GaI2 (R3c): theory against experiment

Volume
- calculated, r2SCAN+rVV10: 38.51 Å³/atom
- experiment: 39.97 Å³/atom (diffraction)